cubic AuRh7 in #225 by PET-MAD-S 1.6 (machine-learned potential) → formation energy per atom 0.1 eV atom⁻¹
trigonal ordered PbSe0.8Te0.2 in #156, at the lattice parameters of Hg5Se4Te by DFT-r2SCAN → density of states within about 0.4 eV of the Fermi energy 0.259 states/eV per atom
cubic NbRu2Al in #225 by BLYP → density of states within about 0.2 eV of the Fermi energy 0.072 states/eV per atom
KP3O8 in C2/m by DFT-HSE06 → mean atomic volume 13 Å^3/atom
Zn5SnSe4Te2 in Pmm2 by PET-MAD-S 1.6 (machine-learned potential) → lowest zone-center optical phonon frequency (negative if imaginary) -150.9 cm⁻¹
VMoF6 in P4/mmm, P4/mmm order with 67% unlike pairs by DFT-PBEsol (remark: doubtful) → total magnetic moment per atom 0.6 μB per atom
tetragonal gadolinium oxide chloride (GdOCl) in #129, ε_[001] = +3%, uniaxial by GAM → maximum site-projected spin moment 6.740 μ_B, energy difference ΔE with respect to the unstrained lattice 0.764 meV atom⁻¹, uniaxial stress σ (positive in tension) 0.633 GPa
matlockite-type BaFBr in #129 by DFT-HSE06 → calculated minimum direct band gap 6.048 eV; vs measured: optical gap 7.6 eV (excitation spectrum threshold)
trigonal Zr2TiVS8 in #164, under 1 GPa pressure by r²SCAN+D3(BJ) → mean atomic volume 20 Å^3/atom
orthorhombic ordered RbKMgSn0.5Si0.5 in #38 by DFT-r2SCAN → formation energy per atom -0.1 eV atom⁻¹
tetragonal DyPtSb in #119, ε_[001] = -1%, uniaxial by rMS-RPBEl → density of states within about 0.4 eV of the Fermi energy 1.158 states/eV per atom, maximum site-projected spin moment 4.706 μ_B
trigonal In4Al2NAs5 in #156, -3% (0001) biaxial strain by DFT-PBEsol → energy difference ΔE with respect to the unstrained lattice 18.12 meV atom⁻¹, ⟨σ_∥⟩ (tension positive) -4.014 GPa
C21H12OS2 in P2/c by rVV10 (remark: without LO-TO splitting) → top zone-centre optical mode 3126 cm⁻¹
ilmenite cadmium metastannate by PET-MAD-S 1.6 (machine-learned potential) → bulk elastic modulus 152 GPa; vs measured: CdSnO3 (phase not stated): bulk modulus 185 GPa
rhombohedral Na2Mn3Cl8 in #166, ↑↑ spin arrangement by B1WC → maximum site-projected spin moment 4.527 μ_B
In2GaAlN4 in Imm2, -1% biaxial strain in the (001) plane by DFT (LDA) → calculated VBM–CBM gap 0.4 eV
MnPd2Li in Fm-3m, on the lattice of MnPd2Ga by DFT-PBEsol → mean NN distance 2.643 Å, mean bond length between the Li site and its 8 nearest neighbours 2.643 Å
hexagonal PbSi4O9 in #188 by DFT-r2SCAN → mean atomic volume 12 Å^3/atom
CrPd2 in P21/m, -1.2% biaxial strain in the (001) plane by DFT-PBEsol → total magnetic moment per atom 0.0 μB per atom
monoclinic ordered PbHgS0.5Se1.5 in #8 by DFT-r2SCAN (remark: doubtful: it relaxed to a cell whose proportions differ from the given one's by over 8%) → formation energy per atom -0.4 eV atom⁻¹
cubic rhenium ditelluride (ReTe2) in #205 by r²SCAN+rVV10 → mean atomic volume 23 Å^3/atom
trigonal ordered TiMoS0.5Se3.5 in #156 by GFN1-xTB (tight binding) (remark: doubtful: it relaxed to a cell whose proportions differ from the given one's by over 8%) → mean atomic volume 20 Å^3/atom
TaNi3 in Pmmn, +2% uniaxial strain along [100], other dimensions held by EAM (force field) → energy difference ΔE with respect to the unstrained lattice 4.776 meV atom⁻¹, uniaxial stress σ (positive in tension) 6.384 GPa
Ga4Al2N3AsP2 in R3, +2.4% biaxial strain in the (0001) plane by DFT-PBEsol → calculated VBM–CBM gap 0.0 eV